Ti2NbZn (space group Fm-3m) / r2SCAN+rVV10 / G: 41 GPa / Young's modulus E: 111 GPa
Zr₄GaGe₇ (space group Pmm2, no. 25) / r2SCAN / heat of formation: -0.64 eV/atom
LiMgBN₂ (space group I-4m2, no. 119) / r2SCANh, of the electrons alone, at long wavelengths / n_max − n_min: 0.220 / refractive index n: 1.713
SrLaMgRuO6 (space group Pc), (11-2) surface / r2SCAN (remark: may be polar) / specific surface energy: 1.53 J m-2
MnGa₂ (space group P-1, no. 2) / r2SCAN+rVV10 / density: 7.20 g/cm3 / E_hull (compound itself excluded from the hull): 76 meV per atom / energy of cohesion: 3.29 eV/atom / density of states at the Fermi energy: 0.46 per eV per atom
NaLiMgCl4 (space group Imma) / HSE06 / theoretical Eg^dir: 6.49 eV / density: 2.02 g/cm3 / E_hull (compound itself excluded from the hull): 31 meV per atom
YHf₅N₆ (space group C2/m, no. 12) / r2SCAN / density: 12.30 g/cm3 / E_hull (compound itself excluded from the hull): 43 meV per atom / energy of cohesion: 7.28 eV/atom / density of states at the Fermi energy: 0.28 per eV per atom
Ca3Bi2Ge3O12 (space group Ia-3d), temperature: 300 / PBEsol / maximum directional κ_lat at room temperature from the phonon BTE with PBEsol force constants: 1.45 W m⁻¹ K⁻¹ / orientation-averaged κph at room temperature with all elements monoisotopic, from PBEsol Boltzmann transport: 1.51 W m⁻¹ K⁻¹ / PBEsol-BTE ratio of four-phonon to total scattering for heat-transporting modes at room temperature: 7.7 % / Λ50 (PBEsol phonon BTE, 300 K): 7.1 nm / phonon thermal conductivity in the a direction at room temperature from the BTE with PBEsol force constants: 1.45 W m⁻¹ K⁻¹ / b-axis lattice thermal conductivity κ_lat at room temperature (PBEsol, phonon BTE): 1.45 W m⁻¹ K⁻¹
cubic GaMo₄S₈ / time-dependent r2SCAN / main peak position of the TDDFT energy-loss function: 23.1 eV
RbCuBr2 (space group C2/c), (131) surface / r2SCAN+rVV10 / specific surface energy: 0.25 J m-2
Pb₂TeS (space group R-3m, no. 166), temperature: 600, bands: hse06 / Boltzmann transport with scattering in proportion to the density of states (r2SCAN's bands fitted to HSE06's, with spin-orbit coupling) / Seebeck coefficient S at 600 K and zero doping for a scattering rate proportional to the density of states: 57 uV/K
Mn13Fe2 (space group P-1), (001) surface / r2SCAN / specific surface energy: 1.58 J m-2
InO (space group I4/mmm, no. 139) / r2SCAN / lattice contribution to the thermal conductivity along a at room temperature (Boltzmann transport, r2SCAN functional): 25.16 W m⁻¹ K⁻¹ / phonon thermal conductivity along b at room temperature from r²SCAN Boltzmann transport calculations: 25.16 W m⁻¹ K⁻¹ / lattice thermal conductivity along the c axis at room temperature (BTE, r2SCAN): 20.37 W m⁻¹ K⁻¹ / κ-weighted median phonon MFP (r2SCAN, BTE, 300 K): 122.0 nm / directionally averaged lattice thermal conductivity κl at room temperature for a monoisotopic composition (Peierls–Boltzmann equation, r2SCAN): 23.59 W m⁻¹ K⁻¹ / four-phonon contribution to the total scattering rate of heat-carrying phonons at room temperature (BTE, r2SCAN): 6.1 %
defect chalcopyrite HgGa₂Te₄ / HSE06 / theoretical Eg^dir: 1.47 eV
MgSi₁₆O₃₂ (space group P2/m, no. 10) / r2SCAN / mean atomic volume: 16.9 A^3/atom
GeAs₄S₇ (space group P-3m1, no. 164) / HSE06+D3 / heat of formation: -0.08 eV/atom
Y₂O₂Se (space group I4/mmm, no. 139) / HSE06 / theoretical energy band gap: 3.00 eV
Cs₂PSe₅ (space group P-1, no. 2), (02-1) face / r2SCAN+rVV10 (remark: perhaps lowered by a distortion) / specific surface energy: 0.26 J m-2
CuGaSeS (space group I212121) / r2SCAN / G: 35 GPa / Young's modulus E: 92 GPa
TaTc (space group Pm-3m, no. 221) / r2SCAN / heat of formation: -0.58 eV/atom
GaC₃NH₁₂ (space group R3m, no. 160) / r2SCAN+rVV10 / mean atomic volume: 9.2 A^3/atom; vs measured: volume 9.78 Å³/atom (150 K, diffraction)
Mg₂SnSiN₄ (space group I-42m, no. 121), (102) face / r2SCAN / specific surface energy: 1.91 J m-2
CoBe2 (space group I4/mmm) / r2SCAN / bulk modulus B0: 179 GPa
orthorhombic W₂C, (101) face / r2SCAN / vacuum work function: 4.43 eV; vs measured: W2C (phase not stated): work function 4.58 eV (Richardson value, A = 190 A/cm2K2, thermionic emission)
Sr2Mn2CuAs2O2 (space group I-4m2) / r2SCAN / G: 56 GPa / Young's modulus E: 137 GPa
Bi2O3 (space group P-421c) / r2SCANh / electronic contribution to the dielectric constant: 5.36 / frequency of the lowest-lying optic mode at the zone centre: 31 1/cm / wavenumber of the highest vibrational mode at the Brillouin zone center with TO–LO splitting: 669 1/cm
LaMoO₃ (space group Pnma, no. 62), temperature: 300 / r2SCAN+U / four-phonon scattering fraction for heat-carrying modes at room temperature from the Boltzmann transport equation with r2SCAN+U: 7.8 % / r2SCAN+U BTE phonon MFP at 50% thermal conductivity accumulation at room temperature: 46.8 nm / gain in phonon thermal conductivity at room temperature with a single isotope per element (r2SCAN with a Hubbard U): 1.0 %
Na2CuP (space group Cmcm) / r2SCAN / maximum directional lattice thermal conductivity at room temperature from the Boltzmann transport equation with r2SCAN: 3.93 W m⁻¹ K⁻¹
In₂TeO₆ (space group P321, no. 150) / HSE06 / theoretical energy band gap: 3.17 eV
Ca3Ti2O7 (space group Cmc21) / Boltzmann equation in the hybrid HSE06 / HSE06 mean relative line width of the phonon modes at 600 K from the Peierls-Boltzmann equation: 8.84 %
Hf₃Sn (space group P6₃/mmc, no. 194) / r2SCAN / current spin polarization P (majority minus minority): 0.00 % / smallest principal value of the plasma frequency tensor: 2.86 eV / ħω_p (largest principal component): 3.75 eV / resistivity–mean free path product: 17.8 10⁻¹⁶ Ω m² / resistivity–mean free path product along the most favorable axis: 12.7 10⁻¹⁶ Ω m² / resistivity times electron mean free path along the axis where the product is largest: 22.1 10⁻¹⁶ Ω m²
CdIn₂SiAs₄ (space group I-42m, no. 121) / HSE06+D3 / theoretical Eg^dir: 1.18 eV / density: 5.54 g/cm3 / E_hull (compound itself excluded from the hull): 5 meV per atom